{"compound": "C₃H₅N₃O₄", "space_group": "Cc, #9", "system": "at 6 GPa", "method": "PET-MAD-S 1.6+D3(BJ) (machine-learned potential)", "cell volume per atom [Å3/atom]": 7.5, "experiment": "C3H5N3O4 (Cc) at ambient pressure: volume 9.47 Å³/atom (173 K, diffraction)"}
{"compound": "SiH3Cl", "space_group": "Cmc21", "system": "at 1 GPa", "method": "r2SCAN+D3(BJ)", "calculated band gap [eV]": 5.93}
{"compound": "iron(III) fluoride", "space_group": "Pm3̄m, #221", "system": "spins parallel", "method": "LDA", "cell volume per atom [Å3/atom]": 13.2, "experiment": "FeF3 (R-3c): volume 12.98 Å³/atom (diffraction)"}
{"compound": "C6H4S4", "space_group": "P21/c", "system": "at 6 GPa", "method": "r2SCAN+D3(BJ)-ATM", "calculated band gap [eV]": 0.89}
{"compound": "RbCuF₆", "space_group": "R3̄, #148", "method": "r2SCAN", "remark": "doubtful: two programs disagree under PBEsol", "cell volume per atom [Å3/atom]": 14.6}
{"compound": "FeAl₅Cd", "space_group": "Ama2, #40", "method": "r2SCAN", "lattice parameter along the a axis [angstrom]": 8.667, "unit-cell parameter b [angstrom]": 6.595, "c-axis lattice parameter [angstrom]": 7.645, "volumetric mass density [g/cm3]": 4.608, "⟨dNN⟩ [angstrom]": 2.498}
{"compound": "C₄H₆N₂O₄", "space_group": "P1̄, #2", "system": "at 2 GPa", "method": "r2SCAN+D3(BJ)-ATM", "remark": "doubtful", "reciprocal of the direction-averaged inverse hole effective mass [m0]": 3.094}
{"compound": "SrAg₂S₂", "space_group": "I4/mmm, #139", "method": "PBEsol+D3", "wavenumber of the lowest-lying optical phonon at the Brillouin zone centre (negative if imaginary) [cm^-1]": 37.18}
{"compound": "CaAl₂Te₄", "space_group": "I422, #97", "system": "+2% biaxial strain in the (110) plane", "method": "PBEsol", "me* [m0]": 0.28}
{"compound": "Mg₄Co₂NiZn", "space_group": "R3̄m, #166", "method": "SevenNet-l3i5 (machine-learned potential)", "elastic tensor component C44 [GPa]": 20.75, "polycrystalline Poisson's ratio ν (Hill average)": 0.374, "vL (polycrystal) [km/s]": 4.639, "S-wave velocity of the polycrystalline material [km/s]": 2.082, "θD^el [K]": 283.8}
{"compound": "CoGaGe", "space_group": "P4/nmm, #129", "system": "+2.4% biaxial strain in the (001) plane", "method": "PBEsol", "magnetic moment per atom [μB/atom]": 0.18}
{"compound": "Sn2ZrSSe5", "space_group": "P3m1", "method": "r2SCAN+rVV10", "remark": "doubtful", "reciprocal of the direction-averaged inverse hole effective mass [m0]": 1.632}
{"compound": "Mg₄HfZrFe₂Rh₈", "space_group": "I4/mmm, #139", "method": "MS-B86bl", "magnetic moment per atom [μB/atom]": 0.54}
{"compound": "Lu₂GeTe", "space_group": "I4̄2d, #122", "system": "on the lattice of In2GeTe", "method": "HSE06", "calculated direct gap Eg,dir [eV]": 0.787}
{"compound": "ZrNbMn₄", "space_group": "F4̄3m, #216", "system": "spins tetrahedral", "method": "PBEsol", "calculated band gap [eV]": 0.00}
{"compound": "Mn₆NiBi₂", "space_group": "P6̄2m, #189", "system": "-1% biaxial strain in the (10-10) plane", "method": "HSE03", "cell volume per atom [Å3/atom]": 19.8}
{"compound": "lithium arsenate", "space_group": "P4̄3n, #218", "system": "+3% biaxial strain in the (001) plane, other dimensions held", "method": "HSE06", "photon energy at which the absorption coefficient reaches 10 μm⁻¹ [eV]": 6.709, "spectral reflectance at 589 nm [%]": 5.758, "refractive index n (λ = 589 nm)": 1.631, "extinction coefficient k at 589 nm": 0.000, "refractive index n (λ = 193 nm)": 1.994, "extinction coefficient k at 193 nm": 0.050}
{"compound": "SeO3", "space_group": "Cmcm", "method": "r2SCANh", "calculated direct gap Eg,dir [eV]": 3.862}
{"compound": "TlMgSbBr₆", "space_group": "P3̄1c, #163", "method": "r2SCAN", "remark": "doubtful", "me* [m0]": 0.76}
{"compound": "C4H12F4O2Se2Sn2", "space_group": "P-1", "system": "at 2 GPa", "method": "HLE16", "calculated band gap [eV]": 4.11}
{"compound": "cubic strontium titanate", "space_group": "Pm3̄m, #221", "system": "+3% shear strain between [001] and [110]", "method": "PBEsol", "photon energy at which the absorption coefficient reaches 10 μm⁻¹ [eV]": 2.594, "spectral reflectance at 589 nm [%]": 23.98, "refractive index n (λ = 589 nm)": 2.919, "extinction coefficient k at 589 nm": 0.036, "refractive index n (λ = 193 nm)": 1.933, "extinction coefficient k at 193 nm": 0.746, "experiment": "unstrained SrTiO3 (Pm-3m): refractive index 2.49"}
{"compound": "tantalum disulfide", "space_group": "Pa3̄, #205", "method": "MACE-MPA-0 (machine-learned potential)", "remark": "doubtful: it includes the strain energy of another functional's geometry", "ΔEf [eV atom⁻¹]": -0.59, "experiment": "TaS2 (phase not stated): formation enthalpy -84.6 kcal/mol, or -1.22 eV/atom (298 K)"}
{"compound": "Sn₃Pb₃S₂Te₄", "space_group": "Pm, #6", "system": "+0.5% uniaxial strain along [100]", "method": "PET-OMat-S (machine-learned potential)", "strain energy [meV atom⁻¹]": 0.075, "σ (uniaxial, tension positive) [GPa]": 0.148}
{"compound": "CsSrCO₃F", "space_group": "P6̄m2, #187", "system": "-1% biaxial strain in the (11-20) plane", "method": "PBEsol", "remark": "doubtful", "reciprocal of the direction-averaged inverse hole effective mass [m0]": 2.005}